Formula & Symmetry & System & Functional & Remark & Result & experiment \\
\hline
Rh4Ir & R-3m, no. 166 & - & PET-OMat-S (machine-learned potential) & - & elastic constant C44 137.7 GPa; Poisson's ratio (Hill average) 0.254; longitudinal speed of sound in a polycrystal 5.744 km/s; transverse speed of sound in a polycrystal 3.300 km/s; elastic Debye temperature 451.3 K & - \\
LaPtAu2 & C2/c, no. 15 & pressurized to 4.5 GPa & rMS-RPBEl & - & volume 20.6 Å³/atom & - \\
La2SnI2 & R-3m, no. 166 & - & TPSS & doubtful: the gap is so narrow that the bands may be inverted & hole mass (harmonic mean over directions) 0.668 m_e & - \\
InSnSb & R3m, no. 160 & - & SOGGA & - & formation energy 0.00 eV/atom & - \\
MoNi7 & Fm-3m & -1.5% biaxial strain in the (001) plane & PBEsol+DMFT & - & largest lasting moment of a d shell in the paramagnet 0.420 μB; largest instantaneous moment of a d shell 1.794 μB; mass enhancement of the quasiparticles 1.804 & - \\
TiHf2VO8 & C222, no. 21 & biaxial ε∥ = +1%, (100) plane & HSE & - & largest spin moment on one atom 0.877 μB & - \\
CrCo3Te4 & P-43m & - & MACE-MPA-0 (machine-learned potential) & - & longitudinal speed of sound in a polycrystal 2.983 km/s; transverse speed of sound in a polycrystal 1.736 km/s; elastic Debye temperature 204.4 K & - \\
manganese selenate & Cmcm, no. 63 & biaxial ε∥ = -2.25%, (001) plane & DFT-LDA & - & largest spin moment on one atom 4.334 μB & unstrained MnSeO4 (α, NiSO4 type, Cmcm): ordered moment = 4.76 μB (for Mn, 5 K, neutron diffraction) \\
LiAgC2 & P-6m2, no. 187 & +3% biaxial strain in (0001), no Poisson relaxation & r²SCAN & - & calculated smallest direct gap 2.542 eV & - \\
C4H11NO2S & Pmn21 & +3.38% shear strain between [100] and [001] & HISS & - & electron effective mass 1.06 m_e & - \\
Cr2NiAu & P4/mmm & +1.2% uniaxial strain along [110] & HSE & - & magnetic moment 0.24 μB/atom & - \\
NbSn2PtS8 & P2/m & - & rev-vdW-DF2 & - & volume 21.3 Å³/atom & - \\
Pt2Ge3Se5 & R-3m & - & HSE & - & calculated band gap 0.00 eV & - \\
In2Al2NAs3 & Pmm2 & -2% uniaxial strain along [001] & MACE-MPA-0 (machine-learned potential) & - & volume 22.2 Å³/atom & - \\
TiFeAs & P-62m & - & PBEsol+SOC & - & density of states within about 0.2 eV of the Fermi level 0.850 states/eV per atom & - \\
Ba2Cu2HfS5 & C2/m, no. 12 & - & HSE & - & calculated smallest direct gap 1.429 eV & - \\
Ni2ZnSn4 & R-3m & - & AM05 & - & density of states within about 0.2 eV of the Fermi level 0.385 states/eV per atom & - \\
CdSc4Sb4Se & R3m, no. 160 & - & mBEEF & - & hole mass (harmonic mean over directions) 1.815 m_e & - \\
CdFeRh4Al2 & P4/mmm, no. 123 & - & PBEsol+DMFT & - & largest lasting moment of a d shell in the paramagnet 3.011 μB; largest instantaneous moment of a d shell 3.140 μB & - \\
InGa7Se7S & P3m1, no. 156 & - & r2SCAN+D3(BJ) & - & volume 24.7 Å³/atom & - \\
CsPo & Pbam, no. 55 & biaxial ε∥ = +2%, (001) plane & HSE & - & calculated smallest direct gap 1.344 eV; energy relative to the unstrained cell 1.548 meV/atom; mean in-plane stress, positive in tension 0.313 GPa & - \\
Pb6SiGeO2 & P4/mmm, no. 123 & - & HISS & doubtful & density of states within about 0.2 eV of the Fermi level 0.141 states/eV per atom & - \\
La2Cu3ZnSn4 & P-4m2, no. 115 & biaxial ε∥ = +0.75%, (001) plane & PET-OMat-S (machine-learned potential) & - & volume 22.3 Å³/atom & - \\
Li2SiSO6 & R3 & - & PET-OMat-S (machine-learned potential) & - & lowest optical phonon at the zone centre (negative if imaginary) 280.6 cm⁻¹ & - \\
Gd2CN2O2 & P-3m1 & +1.6% biaxial strain in the (0001) plane, other dimensions held & GGA-PBEsol & - & magnetic moment 2.00 μB/atom & - \\
RuFe3Cd4 & P4/mmm, no. 123 & - & GGA-PBEsol & - & formation energy 0.45 eV/atom & - \\
Ti3MoPd2 & P-3m1 & at 16 GPa & EAM (force field) & - & volume 15.5 Å³/atom & - \\
Ce2Cu2Cd & Immm, no. 71 & - & PBEsol+SOC & - & magnetic moment 0.29 μB/atom & - \\
VSi & Fm-3m, no. 225 & - & OFR2 & - & volume 14.3 Å³/atom & - \\
K2MnGeF6 & R-3 & spins parallel & mBEEF & - & magnetic moment 0.50 μB/atom & - \\
rubidium germanium chloride & Pmn21, no. 31 & - & DFT-LDA & - & calculated smallest direct gap 3.420 eV & RbGeCl3 (P21/m): optical gap = 3.9 eV (powder, UV-visible absorption edge) \\
MgZn3S2TeSe & Pm, no. 6 & - & LAK & doubtful: it includes the strain energy of another functional's geometry & formation energy -0.99 eV/atom & - \\